* Cr$_3$TaCN$_3$(11$\bar{2}$0) slab (P3m1), 6.9 Å thick: r²SCAN (remark: doubtful) specific surface energy 2.4 J/m^2
* GeSb$_2$SeTe$_3$, Bi$_{\mathrm{Te}}$ (next to 3 Ge) in a sheet, substitution level 1/12: LDA (remark: doubtful) workfunction 4.3 eV
* Sr$_2$TiRuO$_6$ (I4/m), F$_{\mathrm{O}}$ (6-fold site), with 16.7% fluorine: PBEsol (remark: doubtful) N(E) within ~0.4 eV of E$_F$ 0.311 states/eV per atom, electron spin polarization in an energy window around E$_F$ -43.22 %
* InGaAlN$_3$(11$\bar{2}$0) slab (P3m1), 4.9 Å thick: PET-OMat-S (machine-learned potential) specific surface energy 1.6 J/m^2
* rock-salt SnTe (Fm-3m): PBEsol formation enthalpy -0.3 eV atom⁻¹; vs expt.: formation enthalpy -60.67 kJ/mol (298 K, mass spectrometry of the vapour)
* Pt$_2$Al$_3$(10$\bar{1}$0) slab (P$\bar{3}$m1), 10.9 Å thick: vdW-DF-cx N(E) within ~0.2 eV of E$_F$ 0.287 states/eV per atom
* B$_2$NP(11$\bar{2}$0) slab (R3m), 4.4 Å thick: vdW-DF2 workfunction 5.6 eV
* GaAlSbAs (I2$_1$2$_1$2$_1$): PBE average volume per atom 27 A^3/atom
* GaSe, As$_{\mathrm{Se}}$ in a sheet, with 5.56% arsenic: PBE calculated largest spacing between adjacent energy levels near the Fermi level 1.240 eV, calculated energy of the lowest unoccupied state relative to the highest occupied state 0.091 eV
* Te$_2$GeO$_6$(010) slab (P2$_1$/c), 10.3 Å thick: PBEsol specific surface energy 0.8 J/m^2
* rock-salt InP(001) slab, 16.4 Å thick: PBE workfunction 4.6 eV; vs expt.: InP (zincblende, F-43m): work function 4.65 eV (5e+15 carriers per cm³, 300 K, n-type, photoemission)
* NiO (R-3m), neutral O vacancy, 28-atom cell: PBEsol+U calculated largest spacing between adjacent energy levels near the Fermi level 1.923 eV, calculated energy of the lowest unoccupied state relative to the highest occupied state 1.923 eV; vs expt.: undoped NiO (R-3m): band gap 3.5 eV (4 K, optical reflectivity)
* MnZnSe$_2$ (P$\bar{3}$m1): PBEsol average volume per atom 19 A^3/atom
* MgCdSSe (Pmm2), Sb$_{\mathrm{Se}}$ (site 1 of 3), substitution level 1/6: PBE+D3 (remark: doubtful: it includes the strain energy of another functional's geometry) substitutional energy 3.2 eV
* Ca$_2$SnO$_4$ (Pbam): LDA average volume per atom 13 A^3/atom; vs expt.: volume 13.02 Å³/atom (diffraction)
* Na$_4$Ta$_3$SbO$_{12}$ (P$\bar{1}$): PBE (remark: doubtful) electron band mass 0.46 m₀
* ordered Si$_{0.75}$Ge$_{0.25}$C (P$\bar{4}$3m): GFN1-xTB (tight binding) average volume per atom 12 A^3/atom
* Ga₄InAlSe₆, 2D slab: PBE calculated energy band gap 1.8 eV
* Ga$_2$Se$_3$, (010)-oriented slab, roughly 12 Å in thickness, outermost Se sites occupied by S: HSE06@PBE calculated energy band gap 2.2 eV
* SnTiS$_4$ (P$\bar{3}$m1), As$_{\mathrm{S}}$ (next to 3 Ti), with 25% arsenic: r2SCAN+D3(BJ) a-axis lattice constant 3.574 angstrom, c lattice constant 11.36 angstrom, mean distance between the dopant and its 3 nearest neighbours 2.607 angstrom, relative variation of the volume per atom -0.657 %
* ZrTa$_2$C$_3$(10$\bar{1}$0) slab (P$\bar{3}$m1), 11.0 Å thick: PBEsol average nearest-neighbor distance 2.116 angstrom, vertical distance between the film's topmost and bottommost nuclei 9.786 angstrom, smallest interatomic separation 1.999 angstrom
* Bi2 S1 Se1 Te1 (R3m), sheet, 1-layer: HSE06@PBE (remark: doubtful) conduction band minimum below the vacuum level 4.7 eV
* T′-La$_2$CuO$_4$(100) slab (I4/mmm), 7.9 Å thick: PBEsol (remark: doubtful) N(E) within ~0.2 eV of E$_F$ 0.397 states/eV per atom
* Li$_2$TaNbN$_4$(010) slab (C2/m), 7.6 Å thick: WC VBM depth below vacuum 4.1 eV
* SrFI, 2D sheet: PBE0@PBE VBM depth below vacuum 7.8 eV
* PtNiGeSi (P21/m), (010) surface, 7.1 Å film: LDA (remark: doubtful: it includes the strain energy of another functional's geometry) specific surface energy 1.8 J/m^2
* anatase-type ZrO$_2$(110) slab, 7.1 Å thick: rSCAN conduction band minimum below the vacuum level 2.4 eV; vs expt.: ZrO2 (phase not stated): electron affinity 2.4 eV
* Al$_2$NP (P3m1): PET-OMAD-S (machine-learned potential) (remark: without LO-TO splitting) maximum zone-center phonon frequency (no LO-TO splitting) 656 cm^-1
* TiSiC$_2$ (P3m1), neutral V$_{\mathrm{Si}}$, 36-atom cell, chemical potentials of the pure elements: LDA (remark: doubtful: it includes the strain energy of another functional's geometry) formation energy E$_f$ 5.5 eV
* sapphire (Al$_2$O$_3$), (10$\bar{1}$1)-oriented surface, 6.0 Å thick: HSE06@PBE calculated energy band gap 6.6 eV; vs expt.: bulk Al2O3 (α, R-3c): band gap 8.7 eV (single crystal)
* PdNiGe$_2$ (Pmn2$_1$), neutral Ni$_{\mathrm{i}}$, 32-atom cell, chemical potentials of the pure elements: PBE (remark: doubtful: it includes the strain energy of another functional's geometry) formation energy E$_f$ 0.9 eV
* MgTa$_2$O$_6$(001) slab (P4$_2$/mnm), 9.2 Å thick: PBE conduction band minimum below the vacuum level 4.8 eV